Comparing methods with experiment: volume

9R Li (R-3m)
- calculated, HSE06: 20.49 Å³/atom
- calculated, LDA: 18.79 Å³/atom
- calculated, r²SCAN: 20.96 Å³/atom
- calculated, rev-vdW-DF2: 20.16 Å³/atom
- calculated, PBEsol: 20.08 Å³/atom
- calculated, PBE: 20.25 Å³/atom
- calculated, MEAM (force field): 21.26 Å³/atom
- calculated, r²SCAN+D4: 20.89 Å³/atom
- expt.: 21.06 Å³/atom (20 K, diffraction)

MnH3C7O3 (P-1)
- calculated, r²SCAN+rVV10: 11.41 Å³/atom
- calculated, HSE06+D3: 12.14 Å³/atom
- calculated, r²SCAN+D3(BJ): 11.64 Å³/atom
- calculated, rVV10: 11.58 Å³/atom
- calculated, PET-OMAD-S+D3(BJ) (machine-learned potential): 11.61 Å³/atom
- expt.: 12.14 Å³/atom (150 K, diffraction)

BaLaCuTe3 (Pnma)
- calculated, HSEsol: 32.63 Å³/atom
- calculated, HSE06: 32.14 Å³/atom
- calculated, r²SCAN+rVV10: 33.16 Å³/atom
- calculated, r²SCAN: 33.99 Å³/atom
- expt.: 32.60 Å³/atom (diffraction)

La3CuGeSe7 (P63)
- calculated, PBEsol: 24.8 Å³/atom
- calculated, r²SCAN: 25.97 Å³/atom
- calculated, PBE: 26.17 Å³/atom
- calculated, r²SCAN0: 25.8 Å³/atom
- calculated, LDA: 24.13 Å³/atom
- calculated, vdW-DF3-opt1: 25.08 Å³/atom
- calculated, HSEsol: 24.94 Å³/atom
- calculated, HSE06: 25.8 Å³/atom
- expt.: 25.46 Å³/atom (diffraction)